Simulation summary

formula & symmetry & case & method & result & observed \\
\hline
barium magnesium carbonate (BaMg(CO$_{3}$)$_{2}$) & R3m, No. 160 & - & r²SCAN & calculated band gap 4.20 eV & - \\
OsBa$_{2}$O$_{6}$ & Fm$\bar{3}$m, No. 225 & - & PBE & E$_{form}$ -1.91 eV/atom & - \\
Al$_{2}$AuLi & Fm$\bar{3}$m, No. 225 & - & r²SCAN & V/N 14.9 Å³/atom & - \\
potassium dithioferrate (KFeS$_{2}$) & C2/c, No. 15 & - & r2SCAN+rVV10 & V/N 24.1 Å³/atom & volume 24.80 Å³/atom (diffraction) \\
PtU & Cmcm, No. 63 & spin-paired calculation & r²SCAN & E$_{form}$ -0.53 eV/atom & - \\
BaTl$_{4}$SBr$_{4}$ & I4/m, No. 87 & - & HSE06 & calculated band gap 3.05 eV & - \\
AlLiSi & F$\bar{4}$3m, No. 216 & - & r²SCAN & V/N 17.4 Å³/atom & volume 17.38 Å³/atom (diffraction) \\
Nb$_{2}$ZrBr$_{6}$ & P$\bar{1}$, No. 2 & spin-paired calculation & r2SCAN+D4 & E$_{form}$ -1.19 eV/atom & - \\
strontium disilicide (SrSi$_{2}$) & Cmmm, No. 65 & - & r²SCAN & E$_{form}$ -0.36 eV/atom & SrSi2 (I41/amd): formation enthalpy -120.9 kJ/mol (298 K, Knudsen effusion mass spectrometry and weight loss) \\
SnMnK$_{2}$Te$_{4}$ & I$\bar{4}$2m, No. 121 & - & r2SCAN+rVV10 & largest site-resolved magnetic moment 4.43 μ_B; μ_0M_s 0.00 T; ferromagnetic stabilization energy relative to the lowest competing magnetic order -12 meV per magnetic atom & - \\
NO2 & R-3m & - & r2SCAN+D4 & V/N 12.1 Å³/atom & NO2 (P21/c): volume 13.54 Å³/atom (228 K, diffraction) \\
fcc lead & - & - & r²SCAN & E$_{form}$ 0.00 eV/atom & - \\
Li2BeF4 & Cm & - & DD-r2SCANH & E$_{g}$^dir − E$_{g}$ (DD-r2SCANH) 0.03 eV & - \\
Y$_{2}$NCl$_{3}$ & C2/c, No. 15 & - & HSE06 & E$_{form}$ -2.30 eV/atom & - \\
Hf$_{2}$LuCsO$_{6}$ & P$\bar{3}$1m, No. 162 & - & r2SCAN+rVV10 & calculated density 6.47 g/cc; energy above the convex hull of competing phases 120 meV/atom; cohesive energy E$_{c}$ 7.02 eV/atom & - \\
CuLuSrS$_{3}$ & Cmcm, No. 63 & - & r²SCAN & calculated band gap 1.55 eV & - \\
Al$_{2}$Co$_{4}$TaTi & R$\bar{3}$m, No. 166 & - & r²SCAN & largest site-resolved magnetic moment 1.03 μ_B; μ_0M_s 0.35 T; magnitude of the spin polarisation P at the Fermi energy 100 %; ferromagnetic stabilization energy relative to the lowest competing magnetic order 45.9 meV per magnetic atom & - \\
K4Mn3F11 & Pm & - & r2SCAN+U & E$_{form}$ -2.97 eV/atom & - \\
Mg2PtBr2 & P-3m1 & - & r2SCAN+rVV10 & E$_{form}$ -1.03 eV/atom & - \\
L10 HgPt & - & - & r²SCAN & bulk elastic modulus 164 GPa & - \\
TaTi$_{2}$Te$_{2}$ & I4/mmm, No. 139 & - & PBE & V/N 22.9 Å³/atom & - \\
Tl5Zn2F13 & Cmmm & - & PET-OMat, harmonic, on a structure that the potential relaxed and DFT didn't & minimum optical mode frequency at Γ from a machine-learning force field (MLFF, imaginary modes negative) 24 1/cm; ω$_{max}$(Γ) (MLIP, no LO-TO splitting) 411 1/cm; lowest phonon frequency at cell-doubling wavevectors from a machine-learning potential (negative if imaginary) 10 1/cm; maximum phonon frequency (machine-learning potential) 453 1/cm & - \\
GdB2C2 & P4/mbm & - & r²SCAN & shear modulus μ 131.1 GPa; E-modulus 317 GPa & - \\
RaBaTi2Se6 & Pmn21 & - & HSEsol & E$_{form}$ -1.72 eV/atom & - \\
YCoSn & Pnma & - & PBE & V/N 20.5 Å³/atom & - \\
CdV2(P2O7)2 & P-1 & - & r2SCAN+U & calculated band gap 1.40 eV & - \\
Hf$_{4}$Zn$_{3}$O$_{9}$F$_{4}$ & R3, No. 146 & - & HSE06 & calculated band gap 5.40 eV & - \\
Fe$_{5}$Co$_{4}$Ge$_{3}$O$_{16}$ & C2, No. 5 & - & HSE06 & V/N 10.5 Å³/atom & - \\
Sn$_{2}$NiLi$_{2}$ & I4$_{1}$/amd, No. 141 & - & r²SCAN & net spin moment 0.00 μB per atom & - \\
AgSr$_{2}$O$_{3}$ & Immm, No. 71 & - & HSE06 & calculated density 5.85 g/cc & - \\
Al$_{7}$Ca$_{4}$Sr$_{3}$ & R$\bar{3}$m, No. 166 & - & r²SCAN & energy above the convex hull of competing phases 36 meV/atom & - \\
Mn$_{2}$NaAsSe & P4mm, No. 99 & - & r²SCAN & net spin moment 0.00 μB per atom & - \\